[Boltzmann equation in r2SCAN] magnesium zirconate [R-3, rhombohedral], temperature: 300: mean lattice thermal conductivity at 300 K by the Boltzmann equation in r2SCAN = 8.94 W/(m K), lattice thermal conductivity in its worst direction at 300 K by the Boltzmann equation in r2SCAN = 8.79 W/(m K), ratio of the best direction's lattice thermal conductivity to the worst's at 300 K by the Boltzmann equation in r2SCAN = 1.05, mean width of the phonons, as a share of their frequency, at 300 K by the Boltzmann equation in r2SCAN = 1.90 %, share of the lattice thermal conductivity that is tunnelling between modes at 300 K by the Boltzmann equation in r2SCAN = 5.00 %
[Boltzmann equation in r2SCAN+rVV10] half-Heusler titanium nickel tin, temperature: 300, grain: 1: mean lattice thermal conductivity at 300 K by the Boltzmann equation in r2SCAN = 18.59 W/(m K), lattice thermal conductivity in its worst direction at 300 K by the Boltzmann equation in r2SCAN = 18.59 W/(m K), ratio of the best direction's lattice thermal conductivity to the worst's at 300 K by the Boltzmann equation in r2SCAN = 1.00, mean width of the phonons, as a share of their frequency, at 300 K by the Boltzmann equation in r2SCAN = 0.50 %, share of the lattice thermal conductivity that is tunnelling between modes at 300 K by the Boltzmann equation in r2SCAN = 0.00 %, mean lattice thermal conductivity in grains of 1 nm at 300 K by the Boltzmann equation in r2SCAN = 0.610 W/(m K) [measured: thermal conductivity = 8 W/(m K) (half-Heusler, polycrystal, 298 K, approximate, total, arc melted and annealed, steady state)]
[Boltzmann equation in r2SCAN] Al5As3S3 [Cm, monoclinic], temperature: 300, grain: 1: mean lattice thermal conductivity at 300 K by the Boltzmann equation in r2SCAN = 20.58 W/(m K), lattice thermal conductivity in its worst direction at 300 K by the Boltzmann equation in r2SCAN = 18.15 W/(m K), ratio of the best direction's lattice thermal conductivity to the worst's at 300 K by the Boltzmann equation in r2SCAN = 1.24, mean width of the phonons, as a share of their frequency, at 300 K by the Boltzmann equation in r2SCAN = 0.48 %, share of the lattice thermal conductivity that is tunnelling between modes at 300 K by the Boltzmann equation in r2SCAN = 0.40 %, mean lattice thermal conductivity in grains of 1 nm at 300 K by the Boltzmann equation in r2SCAN = 0.597 W/(m K)
[Boltzmann equation in r2SCAN] CuMg2GaSe4 [I-4, tetragonal], temperature: 300: mean lattice thermal conductivity at 300 K by the Boltzmann equation in r2SCAN = 6.50 W/(m K), lattice thermal conductivity in its worst direction at 300 K by the Boltzmann equation in r2SCAN = 6.30 W/(m K), ratio of the best direction's lattice thermal conductivity to the worst's at 300 K by the Boltzmann equation in r2SCAN = 1.05, mean width of the phonons, as a share of their frequency, at 300 K by the Boltzmann equation in r2SCAN = 1.36 %, share of the lattice thermal conductivity that is tunnelling between modes at 300 K by the Boltzmann equation in r2SCAN = 1.53 %
[Boltzmann equation in r2SCAN] ordered Ga0.5Al0.5N [Pna21, orthorhombic], temperature: 300: mean lattice thermal conductivity at 300 K by the Boltzmann equation in r2SCAN = 109.08 W/(m K), lattice thermal conductivity in its worst direction at 300 K by the Boltzmann equation in r2SCAN = 107.87 W/(m K), ratio of the best direction's lattice thermal conductivity to the worst's at 300 K by the Boltzmann equation in r2SCAN = 1.03, mean width of the phonons, as a share of their frequency, at 300 K by the Boltzmann equation in r2SCAN = 0.32 %, share of the lattice thermal conductivity that is tunnelling between modes at 300 K by the Boltzmann equation in r2SCAN = 0.14 %
[Boltzmann equation in r2SCAN+rVV10] AgCu2SbS4 [I-4, tetragonal], temperature: 300 (remark: without scattering by electrons): mean lattice thermal conductivity at 300 K by the Boltzmann equation in r2SCAN = 1.68 W/(m K), lattice thermal conductivity in r2SCAN with dispersion forces at 300 K in the worst direction = 1.59 W/(m K), ratio of the lattice thermal conductivity in r2SCAN with dispersion forces at 300 K in the best direction to that in the worst = 1.08
[Boltzmann equation in r2SCAN+rVV10] CuMg2InSe4 [I-42m], temperature: 300: mean lattice thermal conductivity at 300 K by the Boltzmann equation in r2SCAN = 6.58 W/(m K), lattice thermal conductivity in its worst direction at 300 K by the Boltzmann equation in r2SCAN = 5.77 W/(m K), ratio of the best direction's lattice thermal conductivity to the worst's at 300 K by the Boltzmann equation in r2SCAN = 1.21, mean width of the phonons, as a share of their frequency, at 300 K by the Boltzmann equation in r2SCAN = 1.36 %, share of the lattice thermal conductivity that is tunnelling between modes at 300 K by the Boltzmann equation in r2SCAN = 1.86 %
[Boltzmann equation in r2SCAN+rVV10] ordered BeTe0.75Se0.25 [I-42m, tetragonal], temperature: 300: mean lattice thermal conductivity at 300 K by the Boltzmann equation in r2SCAN = 42.21 W/(m K), lattice thermal conductivity in its worst direction at 300 K by the Boltzmann equation in r2SCAN = 41.13 W/(m K), ratio of the best direction's lattice thermal conductivity to the worst's at 300 K by the Boltzmann equation in r2SCAN = 1.04, mean width of the phonons, as a share of their frequency, in r2SCAN with dispersion forces at 300 K = 0.3 %
[Boltzmann equation in r2SCAN] AgZn2InS4 [I-4, tetragonal], temperature: 300: mean lattice thermal conductivity at 300 K by the Boltzmann equation in r2SCAN = 3.91 W/(m K), lattice thermal conductivity in r2SCAN at 300 K in the worst direction = 3.29 W/(m K), ratio of the best direction's lattice thermal conductivity to the worst's at 300 K by the Boltzmann equation in r2SCAN = 1.28, mean width of the phonons, as a share of their frequency, at 300 K by the Boltzmann equation in r2SCAN = 1.52 %, share of the lattice thermal conductivity that is tunnelling between modes at 300 K by the Boltzmann equation in r2SCAN = 2.34 %
[Boltzmann equation in r2SCAN+rVV10] Sc2GeTe4 [R-3m], temperature: 300: mean lattice thermal conductivity at 300 K by the Boltzmann equation in r2SCAN = 1.96 W/(m K), lattice thermal conductivity in its worst direction at 300 K by the Boltzmann equation in r2SCAN = 0.75 W/(m K), ratio of the best direction's lattice thermal conductivity to the worst's at 300 K by the Boltzmann equation in r2SCAN = 3.39, mean width of the phonons, as a share of their frequency, at 300 K by the Boltzmann equation in r2SCAN = 2.70 %, share of the lattice thermal conductivity that is tunnelling between modes at 300 K by the Boltzmann equation in r2SCAN = 7.00 %
[Boltzmann equation in r2SCAN] ordered MgSe0.2S0.8 [R-3m, rhombohedral], temperature: 300: mean lattice thermal conductivity at 300 K by the Boltzmann equation in r2SCAN = 6.19 W/(m K), lattice thermal conductivity in its worst direction at 300 K by the Boltzmann equation in r2SCAN = 4.90 W/(m K), ratio of the best direction's lattice thermal conductivity to the worst's at 300 K by the Boltzmann equation in r2SCAN = 1.39, mean width of the phonons, as a share of their frequency, in r2SCAN at 300 K = 1.7 %, share of the lattice thermal conductivity that is tunnelling between modes in r2SCAN at 300 K = 8.15 %
[Boltzmann equation in r2SCAN+rVV10] Cd5OS4 [I-4, tetragonal], temperature: 300: mean lattice thermal conductivity at 300 K by the Boltzmann equation in r2SCAN = 5.18 W/(m K), lattice thermal conductivity in its worst direction at 300 K by the Boltzmann equation in r2SCAN = 4.24 W/(m K), ratio of the best direction's lattice thermal conductivity to the worst's at 300 K by the Boltzmann equation in r2SCAN = 1.33, mean width of the phonons, as a share of their frequency, at 300 K by the Boltzmann equation in r2SCAN = 1.13 %, share of the lattice thermal conductivity that is tunnelling between modes at 300 K by the Boltzmann equation in r2SCAN = 2.27 %
[Boltzmann equation in r2SCAN] Ba3InN [Amm2, orthorhombic], temperature: 300 (remark: without scattering by electrons or spins; metallic, and in good metals electrons carry most of the heat; the lattice part leaves out scattering by electrons, so may be too high): mean lattice thermal conductivity at 300 K by the Boltzmann equation in r2SCAN = 1.00 W/(m K), lattice thermal conductivity in r2SCAN at 300 K in the worst direction = 0.92 W/(m K), ratio of the lattice thermal conductivity in r2SCAN at 300 K in the best direction to that in the worst = 1.22
[Boltzmann equation in r2SCAN+rVV10] AgBi4Te7 [P-3m1] (remark: without scattering by electrons; metallic, and in good metals electrons carry most of the heat; the lattice part leaves out scattering by electrons, so may be too high): mean lattice thermal conductivity at 300 K by the Boltzmann equation in r2SCAN = 0.95 W/(m K)
[Boltzmann equation in r2SCAN+rVV10] Al2CS [P-3m1], temperature: 300: mean lattice thermal conductivity at 300 K by the Boltzmann equation in r2SCAN = 73.96 W/(m K), lattice thermal conductivity in its worst direction at 300 K by the Boltzmann equation in r2SCAN = 3.80 W/(m K), ratio of the best direction's lattice thermal conductivity to the worst's at 300 K by the Boltzmann equation in r2SCAN = 28.70, mean width of the phonons, as a share of their frequency, at 300 K by the Boltzmann equation in r2SCAN = 0.49 %, share of the lattice thermal conductivity that is tunnelling between modes at 300 K by the Boltzmann equation in r2SCAN = 0.11 %
[Boltzmann equation in r2SCAN] CuGeAsSe [Pca21, orthorhombic], temperature: 300: mean lattice thermal conductivity at 300 K by the Boltzmann equation in r2SCAN = 7.03 W/(m K), lattice thermal conductivity in its worst direction at 300 K by the Boltzmann equation in r2SCAN = 6.33 W/(m K), ratio of the best direction's lattice thermal conductivity to the worst's at 300 K by the Boltzmann equation in r2SCAN = 1.23, mean width of the phonons, as a share of their frequency, in r2SCAN at 300 K = 1.6 %, share of the lattice thermal conductivity that is tunnelling between modes at 300 K by the Boltzmann equation in r2SCAN = 2.00 %
[Boltzmann equation in r2SCAN+rVV10] indium monoselenide [P63mc, hexagonal], temperature: 300: mean lattice thermal conductivity at 300 K by the Boltzmann equation in r2SCAN = 7.88 W/(m K), lattice thermal conductivity in its worst direction at 300 K by the Boltzmann equation in r2SCAN = 1.08 W/(m K), ratio of the best direction's lattice thermal conductivity to the worst's at 300 K by the Boltzmann equation in r2SCAN = 10.47, mean width of the phonons, as a share of their frequency, at 300 K by the Boltzmann equation in r2SCAN = 0.89 %, share of the lattice thermal conductivity that is tunnelling between modes at 300 K by the Boltzmann equation in r2SCAN = 0.81 % [measured: InSe (γ, R3m): thermal conductivity = 1.74 W/(m K) (along c)]
[Boltzmann equation in r2SCAN] CaNb2O4 [Pbcm, orthorhombic], temperature: 300: mean lattice thermal conductivity at 300 K by the Boltzmann equation in r2SCAN = 16.87 W/(m K), lattice thermal conductivity in r2SCAN at 300 K in the worst direction = 4.96 W/(m K), ratio of the best direction's lattice thermal conductivity to the worst's at 300 K by the Boltzmann equation in r2SCAN = 4.78, mean width of the phonons, as a share of their frequency, at 300 K by the Boltzmann equation in r2SCAN = 0.63 %, share of the lattice thermal conductivity that is tunnelling between modes at 300 K by the Boltzmann equation in r2SCAN = 2.25 %
[Boltzmann equation in r2SCAN] Ag2ZnSnTeS3 [P1, triclinic], temperature: 300: mean lattice thermal conductivity at 300 K by the Boltzmann equation in r2SCAN = 0.64 W/(m K), lattice thermal conductivity in its worst direction at 300 K by the Boltzmann equation in r2SCAN = 0.58 W/(m K), ratio of the best direction's lattice thermal conductivity to the worst's at 300 K by the Boltzmann equation in r2SCAN = 1.24, mean width of the phonons, as a share of their frequency, in r2SCAN at 300 K = 4.5 %, share of the lattice thermal conductivity that is tunnelling between modes at 300 K by the Boltzmann equation in r2SCAN = 15.47 %
[Boltzmann equation in r2SCAN+rVV10] InGeTe3 [R-3, rhombohedral], temperature: 300: mean lattice thermal conductivity at 300 K by the Boltzmann equation in r2SCAN = 1.75 W/(m K), lattice thermal conductivity in its worst direction at 300 K by the Boltzmann equation in r2SCAN = 0.71 W/(m K), ratio of the best direction's lattice thermal conductivity to the worst's at 300 K by the Boltzmann equation in r2SCAN = 3.21, mean width of the phonons, as a share of their frequency, at 300 K by the Boltzmann equation in r2SCAN = 2.63 %, share of the lattice thermal conductivity that is tunnelling between modes at 300 K by the Boltzmann equation in r2SCAN = 5.79 % [measured: thermal conductivity = 1.083 W/(m K) (polycrystal, 300 K, less the electrons' part, total conductivity less the Wiedemann-Franz electronic part)]
[Boltzmann equation in r2SCAN] rock-salt strontium oxide [Fm-3m, cubic], temperature: 300: mean lattice thermal conductivity at 300 K by the Boltzmann equation in r2SCAN = 13.35 W/(m K), lattice thermal conductivity in its worst direction at 300 K by the Boltzmann equation in r2SCAN = 13.35 W/(m K), ratio of the best direction's lattice thermal conductivity to the worst's at 300 K by the Boltzmann equation in r2SCAN = 1.00, mean width of the phonons, as a share of their frequency, in r2SCAN at 300 K = 2.9 %, share of the lattice thermal conductivity that is tunnelling between modes in r2SCAN at 300 K = 0.83 % [measured: thermal conductivity = 5 W/(m K) (cubic, 293 K)]
[Boltzmann equation in r2SCAN] Pr3GaSe2 [C2/m], temperature: 300 (remark: without scattering by electrons; metallic, and in good metals electrons carry most of the heat; the lattice part leaves out scattering by electrons, so may be too high): mean lattice thermal conductivity at 300 K by the Boltzmann equation in r2SCAN = 9.98 W/(m K), lattice thermal conductivity in r2SCAN at 300 K in the worst direction = 9.05 W/(m K), ratio of the best direction's lattice thermal conductivity to the worst's at 300 K by the Boltzmann equation in r2SCAN = 1.21
[Boltzmann equation in r2SCAN] Cu2MgSiSe2S2 [C2, monoclinic]: mean lattice thermal conductivity at 300 K by the Boltzmann equation in r2SCAN = 4.50 W/(m K), lattice thermal conductivity in its worst direction at 300 K by the Boltzmann equation in r2SCAN = 4.06 W/(m K), ratio of the best direction's lattice thermal conductivity to the worst's at 300 K by the Boltzmann equation in r2SCAN = 1.21, mean width of the phonons, as a share of their frequency, at 300 K by the Boltzmann equation in r2SCAN = 2.85 %, share of the lattice thermal conductivity that is tunnelling between modes at 300 K by the Boltzmann equation in r2SCAN = 2.45 %
[Boltzmann equation in r2SCAN] Mg2SbN3 [C2/m], temperature: 300: mean lattice thermal conductivity at 300 K by the Boltzmann equation in r2SCAN = 14.10 W/(m K), lattice thermal conductivity in its worst direction at 300 K by the Boltzmann equation in r2SCAN = 12.90 W/(m K), ratio of the best direction's lattice thermal conductivity to the worst's at 300 K by the Boltzmann equation in r2SCAN = 1.15, mean width of the phonons, as a share of their frequency, at 300 K by the Boltzmann equation in r2SCAN = 1.44 %
[Boltzmann equation in r2SCAN] Al5P3Se3 [Cm, monoclinic], temperature: 300, grain: 20: mean lattice thermal conductivity at 300 K by the Boltzmann equation in r2SCAN = 17.36 W/(m K), lattice thermal conductivity in its worst direction at 300 K by the Boltzmann equation in r2SCAN = 15.73 W/(m K), ratio of the best direction's lattice thermal conductivity to the worst's at 300 K by the Boltzmann equation in r2SCAN = 1.20, mean width of the phonons, as a share of their frequency, at 300 K by the Boltzmann equation in r2SCAN = 0.47 %, share of the lattice thermal conductivity that is tunnelling between modes at 300 K by the Boltzmann equation in r2SCAN = 0.53 %, mean lattice thermal conductivity in r2SCAN at 300 K in grains of 20 nm = 3.12 W/(m K)
[Boltzmann equation in r2SCAN] Cu2HgGeTe2Se2 [C2, monoclinic] (remark: without scattering by electrons): mean lattice thermal conductivity at 300 K by the Boltzmann equation in r2SCAN = 1.88 W/(m K), lattice thermal conductivity in its worst direction at 300 K by the Boltzmann equation in r2SCAN = 1.63 W/(m K), ratio of the best direction's lattice thermal conductivity to the worst's at 300 K by the Boltzmann equation in r2SCAN = 1.24
[Boltzmann equation in r2SCAN+rVV10] CdAlSbS [Pmn21, orthorhombic], temperature: 300: mean lattice thermal conductivity at 300 K by the Boltzmann equation in r2SCAN = 8.12 W/(m K), lattice thermal conductivity in its worst direction at 300 K by the Boltzmann equation in r2SCAN = 6.48 W/(m K), ratio of the best direction's lattice thermal conductivity to the worst's at 300 K by the Boltzmann equation in r2SCAN = 1.49, mean width of the phonons, as a share of their frequency, at 300 K by the Boltzmann equation in r2SCAN = 1.16 %, share of the lattice thermal conductivity that is tunnelling between modes at 300 K by the Boltzmann equation in r2SCAN = 0.56 %
[Boltzmann equation in r2SCAN+rVV10] Mg2CdS3 [Cmc21, orthorhombic], temperature: 300: mean lattice thermal conductivity at 300 K by the Boltzmann equation in r2SCAN = 8.27 W/(m K), lattice thermal conductivity in its worst direction at 300 K by the Boltzmann equation in r2SCAN = 7.55 W/(m K), ratio of the best direction's lattice thermal conductivity to the worst's at 300 K by the Boltzmann equation in r2SCAN = 1.24, mean width of the phonons, as a share of their frequency, at 300 K by the Boltzmann equation in r2SCAN = 1.12 %, share of the lattice thermal conductivity that is tunnelling between modes at 300 K by the Boltzmann equation in r2SCAN = 1.83 %
[Boltzmann equation in r2SCAN+rVV10] Cu2GeTe2S [Cc, monoclinic], temperature: 300, grain: 20 (remark: without scattering by electrons): mean lattice thermal conductivity at 300 K by the Boltzmann equation in r2SCAN = 3.39 W/(m K), lattice thermal conductivity in its worst direction at 300 K by the Boltzmann equation in r2SCAN = 2.52 W/(m K), ratio of the best direction's lattice thermal conductivity to the worst's at 300 K by the Boltzmann equation in r2SCAN = 1.66, mean lattice thermal conductivity in r2SCAN with dispersion forces at 300 K in grains of 20 nm = 1.2 W/(m K)
[Boltzmann equation in r2SCAN+rVV10] CdBe4Te5 [I-4, tetragonal], temperature: 300: mean lattice thermal conductivity at 300 K by the Boltzmann equation in r2SCAN = 11.84 W/(m K), lattice thermal conductivity in its worst direction at 300 K by the Boltzmann equation in r2SCAN = 11.46 W/(m K), ratio of the best direction's lattice thermal conductivity to the worst's at 300 K by the Boltzmann equation in r2SCAN = 1.05, mean width of the phonons, as a share of their frequency, in r2SCAN with dispersion forces at 300 K = 0.6 %
[Boltzmann equation in r2SCAN+rVV10] Ge2S3 [C2/m], temperature: 300: mean lattice thermal conductivity at 300 K by the Boltzmann equation in r2SCAN = 1.92 W/(m K), lattice thermal conductivity in its worst direction at 300 K by the Boltzmann equation in r2SCAN = 0.70 W/(m K), ratio of the lattice thermal conductivity in r2SCAN with dispersion forces at 300 K in the best direction to that in the worst = 4.05, mean width of the phonons, as a share of their frequency, in r2SCAN with dispersion forces at 300 K = 1.6 %, share of the lattice thermal conductivity that is tunnelling between modes at 300 K by the Boltzmann equation in r2SCAN = 6.48 %
[Boltzmann equation in r2SCAN] Mg3Se2S [Cmc21], temperature: 300: mean lattice thermal conductivity at 300 K by the Boltzmann equation in r2SCAN = 12.02 W/(m K), lattice thermal conductivity in r2SCAN at 300 K in the worst direction = 10.84 W/(m K), ratio of the best direction's lattice thermal conductivity to the worst's at 300 K by the Boltzmann equation in r2SCAN = 1.26, mean width of the phonons, as a share of their frequency, at 300 K by the Boltzmann equation in r2SCAN = 0.81 %, share of the lattice thermal conductivity that is tunnelling between modes at 300 K by the Boltzmann equation in r2SCAN = 0.94 %